Calculated properties

| Compound | Space group | System | Method | Calculated smallest direct gap [eV] | lab value |
|---|---|---|---|---|---|
| WO3 | Pm-3m | - | HSE06 | 2.837 | WO3 (P21/c): smallest direct gap 3.5 eV (direct optical gap, photoelectrochemical) |
| Cs1 F6 Rb1 Te1 | P3, trigonal | +1% biaxial strain parallel to (0001) | DD-RSH-CAM | 9.162 | - |
| SrTiF₆ (strontium hexafluorotitanate) | Fm3̄m, cubic | - | HSE06 | 7.158 | - |
| Lu2O3 | P-3m1 | at 8 GPa | PBEsol | 4.077 | Lu2O3 (Ia-3) at ambient pressure: band gap 5.5 eV (optical edge) |
| BeTe (beryllium telluride) | F4̄3m, cubic | - | HSE06 | 4.496 | smallest direct gap 4.2 eV |
| K2 O2 Zn1 | I4/mmm, tetragonal | - | mBJ | 3.694 | - |
| Cs2 Pd1 S2 | Immm, orthorhombic | - | r2SCANh | 2.393 | - |
| Ca1 Se1 Te3 Zn3 | R3m, rhombohedral | +1.6% biaxial strain parallel to (0001) | HSE06 | 2.172 | - |
| B3 In1 N4 | Cm, monoclinic | -0.5% biaxial strain parallel to (001) | LDA | 0.553 | - |
| SrSnF6 | R-3m | - | PBEsol | 4.730 | - |
| 2H delafossite silver aluminum oxide | - | -1% biaxial strain parallel to (0001) | HSE06 | 4.101 | - |
| Ag1 Ga1 O8 Se2 | C2/m, monoclinic | lattice fixed to that of AgInSe₂O₈ | r²SCAN | 1.818 | - |
| Cd2 Ge1 Te4 | I4̄, tetragonal | lattice fixed to that of Hg₂GeTe₄ | HSE06 | 1.325 | - |
| B3N2As | C222 | - | rev-vdW-DF2 | 0.623 | - |
| Cu1 K4 O2 Rb1 S1 | P4/mmm, tetragonal | - | GW (G0W0@PBEsol) | 2.653 | - |
| Cd2 K2 Li2 S1 Se3 | C2, monoclinic | - | HSE06 | 2.479 | - |